LaRu2Ge2 in I4/mmm / DFT-PBEsol / lattice constant a 4.270 Å / lattice constant c 10.05 Å / density 8.813 g/cm³ / mean distance to the nearest neighbour 2.603 Å / shortest distance from La to its first shell of neighbours 3.297 Å / longest distance from La to its first shell of neighbours 3.673 Å; vs lab value: a = 4.314, c = 10.129 Å (polycrystal, X-ray diffraction)
monoclinic CuH₂NaSe₂ in C2 / DFT-PBEsol / electron effective mass 0.41 electron masses
NiFe in Pm-3m, at 7.5 GPa / DFT-PBE / magnetic moment 1.72 μB per atom; vs lab value: NiFe (alloy, Fm-3m) at ambient pressure: saturation moment per atom = 1.64 μB (magnetic induction)
tetragonal SSeSn₂ in P4/mmm / revPBE / volume 27.1 Å³ per atom
monoclinic Au₂In₂O₃S₃ in C2 / SevenNet-0 (machine-learned potential) / volume 19.2 Å³ per atom
cadmoselite (CdSe) / DFT (r2SCAN) / volume 28.9 Å³ per atom; vs lab value: volume = 28.05 Å³/atom (diffraction)
monoclinic BLaO₃ / PBE+D3 / hole mass (harmonic mean over directions) 1.429 m_e
trigonal As₂O₆Pt in P-31m / DFT-PBEsol / lowest optical phonon at the zone centre (negative if imaginary) 163.0 cm⁻¹